Calculated properties

lanarkite (Pb2SO5) was studied in DFT-r2SCAN, where its lattice parameter a equals 13.78 angstrom, its unit-cell edge length b equals 5.700 angstrom, its c-axis length equals 7.072 angstrom, its ρ_calc equals 6.971 g/cm³, its average distance from each atom to its closest neighbor equals 1.789 angstrom and its interaxial angle β in the conventional cell equals 115.4 degrees. In experiments on it, a = 13.746, b = 5.696, c = 7.066 Å (on the paper's own axes) and the density is 6.92 g/cm³ (298 K). MoTi in Cmmm, No. 65 (+0.5% biaxial strain in the (001) plane) was studied in EAM (force field) (remark: doubtful: it relaxed to a cell whose proportions differ from the given one's by over 8%), where its ΔE vs. the undeformed cell equals 0.841 meV atom⁻¹ and its ⟨σ∥⟩ (tension positive) equals 1.625 GPa. Ti2PbCaO5S in Amm2, No. 38 (at 2.5 GPa) was studied in r²SCAN+rVV10, where its cell volume per atom equals 14.2 A^3/atom. ZrTi3Si3Ge in Pm (-1.5% biaxial strain in the (001) plane) was studied in PET-OMat-S (machine-learned potential), where its cell volume per atom equals 15.8 A^3/atom. A sheet of GeCrTe3 (+2.4% biaxial strain in its plane) was studied in DFT (LDA), where its electron affinity χ equals 4.92 eV. TiPbSr2O6 in P4/mmm, No. 123 was studied in DFT-r2SCAN, where its formation enthalpy equals -2.63 eV atom⁻¹. Within DFT-HSE06, matlockite-type SrFBr (-3% uniaxial strain along [110], other dimensions held) is found to have a calculated smallest direct gap of 6.460 eV. Within DFT-PBE, AlGaInN3 in Cm, No. 8 (+2% uniaxial strain along [100]) is found to have a calculated smallest direct gap of 1.065 eV. RuPbO3 in Pm-3m, No. 221 (at 2.5 GPa) was studied in DFT-HSE06, where its largest local spin magnetic moment μ_spin equals 1.104 μB. HfSi2C3 in P3m1, No. 156 was studied in DFT-PBE, where its cell volume per atom equals 12.9 A^3/atom. Within DFT-PBEsol, SnCo2Ag in F-43m, No. 216 is found to have a cell volume per atom of 14.5 A^3/atom. Within DFT-PBEsol, Ni2PdCoFe4 in Amm2, No. 38 is found to have a maximum first-shell Fe–neighbour separation r_max of 2.616 angstrom.